Computed values

Q: What does r²SCAN give for YSc9Zr2 (P4/mmm)?
A: The V/N is 25.4 Å3/atom.

Task: estimate the r2SCAN+U result for CsPuF5 (C2/c).
Answer: V/N 26.6 Å3/atom

Q: What does r²SCAN give for Pd4Al3Si (R3)?
A: The V/N is 14.2 Å3/atom.

Q: What does r2SCAN+U give for Ra2YbWO6 (Fm-3m)?
A: The V/N is 15.2 Å3/atom.

Q: What does r2SCAN+rVV10 give for YVSe4 (P-1)?
A: The V/N is 27.5 Å3/atom.

Q: What does r2SCAN+rVV10 give for K2Cu2Te5 (Cmcm)?
A: The V/N is 29.0 Å3/atom.

Q: What does r2SCAN+rVV10 give for Ho2YbSe4 (Pnma)?
A: The V/N is 25.6 Å3/atom.

Q: What does r²SCAN give for Heusler Fe2CrGa (Fm-3m)?
A: The V/N is 12.2 Å3/atom.
Experiment gives Fe2CrGa (Fm-3m) a volume of 12.35 Å³/atom (diffraction).

Q: What does r²SCAN give for LaBiO2Cl2 (P4mm)?
A: The V/N is 19.2 Å3/atom.

Task: estimate the r²SCAN result for Pd2AgSe (Cmcm).
Answer: V/N 17.2 Å3/atom

Task: estimate the r²SCAN result for Y2NiIr3 (R-3m).
Answer: V/N 17.1 Å3/atom

Q: What does r²SCAN give for Y3Pd8In (R3m)?
A: The V/N is 18.4 Å3/atom.

Task: estimate the r²SCAN result for Mg8AgSn2 (C2/m).
Answer: V/N 22.3 Å3/atom

Task: estimate the r²SCAN result for Sc2V4Ga3C3 (C2/c).
Answer: V/N 13.0 Å3/atom

Task: estimate the r²SCAN result for Ca2GaN (Cmcm).
Answer: V/N 20.3 Å3/atom

Task: estimate the r²SCAN result for TiMoFe4 (F-43m).
Answer: V/N 13.1 Å3/atom